Computed values

compound, space group, case, functional, remark, result, lab value
scheelite-type KTcO4, I41/a, +1.6% biaxial strain in the (001) plane, GGA-PBEsol, -, strain normal to the (001) plane -1.421 %, -
U2PdC2, I4/mmm, -, GGA-PBEsol, -, density of states within about 0.2 eV of the Fermi level 1.888 states/eV per atom; spin polarisation near the Fermi level 66.99 %; shear modulus (Hill average) 44.57 GPa; Young's modulus (Hill average) 123.0 GPa; elastic constant C11 205.5 GPa; elastic constant C12 168.2 GPa, -
AlCo2, Fd-3m, -, HSE, -, density of states within about 0.2 eV of the Fermi level 0.217 states/eV per atom; spin polarisation near the Fermi level 37.67 %; largest spin moment on one atom 1.852 μB, -
TaGe, Fm-3m, -, r²SCAN, -, volume 17.9 Å³ per atom, -
ordered Mg0.8Zn0.2Se0.2Te0.8, Cm, +0.75% equibiaxial strain in (001), GGA-PBEsol, -, mean electron mass 0.15 electron masses, -
YTaN2O, Ima2, -, RPA@r²SCAN, doubtful: it includes the strain energy of another functional's geometry, energy of formation -2.07 eV per atom, -
RbKZnS, F-43m, -, GGA-PBEsol, -, lowest optical phonon at the zone centre (negative if imaginary) 62.60 cm⁻¹, -
corundum-type In2O3, -, +1.5% shear deformation between [0001] and [1-100], HSE, -, computed smallest direct gap 2.763 eV; energy relative to the unstrained cell 0.664 meV/atom; shear stress 1.003 GPa, "unstrained In2O3 (cubic bixbyite, Ia-3): band gap 2.9 eV"
Fe5Sn, P-3m1, -, PET-OMat-S (machine-learned potential), -, lowest optical phonon at the zone centre (negative if imaginary) 134.5 cm⁻¹, -
Au7Cu, Fmmm, -, DFT-LDA, -, volume 16.2 Å³ per atom, -
Ni6Al5Pb, Cmmm, -, MACE-MPA-0 (machine-learned potential), -, energy of formation -0.41 eV per atom, -
YLuH2O2S2, Pm, +2.4% equibiaxial strain in (001), SCAN, -, "hole mass (harmonic mean over directions) 1.100 m_e; median energy of the optical transitions 7.155 eV; energy relative to the unstrained cell 6.781 meV/atom; mean in-plane stress, positive in tension 3.312 GPa", -
RuCrP2, Pmc2_1, -, SevenNet-0 (machine-learned potential), -, volume 12.6 Å³ per atom, -
AgCuSnTe3, P2_1/m, -, PET-OMAD-S (machine-learned potential), -, volume 25.3 Å³ per atom, -
SbOBr, P4/nmm, -, r²SCAN+rVV10, -, volume 19.8 Å³ per atom, -
Ni2Au, P-3m1, -, DFT-LDA, -, lowest optical phonon at the zone centre (negative if imaginary) 79.93 cm⁻¹, -
KSbI4, C2/m, -, evGW0@r²SCAN, -, computed smallest direct gap 2.973 eV, -
Li2BaSiO4, I-42m, -, r²SCAN, -, median energy of the optical transitions 11.55 eV, -
MoTaS4, Pmmn, -, r²SCAN+D3(BJ), -, density of states within about 0.4 eV of the Fermi level 0.431 states/eV per atom; shear modulus (Hill average) 35.57 GPa; Young's modulus (Hill average) 88.61 GPa; Poisson's ratio (Hill average) 0.246, -
CaFe2C2, I4/mmm, at 6 GPa, DFT-LDA, -, density of states within about 0.2 eV of the Fermi level 0.540 states/eV per atom, -
CO2, Pnma, -, rev-vdW-DF2, -, volume 14.3 Å³ per atom, "CO2 (Pa-3): volume 14.82 Å³/atom (150 K, diffraction)"
ordered NaBa0.5Sr0.5BO3, C2/m, "C2/m configuration, 60% heteroatomic pairs", GGA-PBEsol, -, energy relative to the Cm order -2.420 meV/atom, -
Fe2Se3, R-3c, -, TPSS, -, density of states within about 0.2 eV of the Fermi level 0.652 states/eV per atom, -
PbCdSe2, P63mc, -, r²SCAN, -, lattice constant a 4.247 Å; lattice constant c 15.65 Å; density 6.490 g/cm³; mean distance to the nearest neighbour 2.722 Å; shortest distance from Cd to its first shell of neighbours 2.666 Å; longest distance from Cd to its first shell of neighbours 2.670 Å, -
alpha-Sr2VO4, I4/mmm, -, DFT-LDA, -, net moment 0.11 μB per atom, -
YPtAlGe, Cmcm, -, r²SCAN, -, energy of formation -1.09 eV per atom, -
Ag4Zn2TiGeS8, C2, -, HSE, -, computed smallest direct gap 2.592 eV, -
ZrPt5Ag2, I4/mmm, -, DFT-LDA, -, energy of formation -0.54 eV per atom, -
Pd3Mg7, Im-3m, in the Pd3In7 lattice, MS2, doubtful, density of states within about 0.4 eV of the Fermi level 0.395 states/eV per atom, -
Zn2HgSSe2, Cmc21, -, MACE-MPA-0 (machine-learned potential), -, shear modulus (Hill average) 21.29 GPa; Young's modulus (Hill average) 56.46 GPa; Poisson's ratio (Hill average) 0.326; longitudinal speed of sound in a polycrystal 3.751 km/s; transverse speed of sound in a polycrystal 1.907 km/s; elastic Debye temperature 218.7 K, -
Li4CrFe3O8, P2/m, -1.6% biaxial strain in the (001) plane, GGA-PBEsol, -, computed band gap 0.00 eV, -
C12H8AgN5O3, C2, -, DFT-LDA, -, computed band gap 1.47 eV, -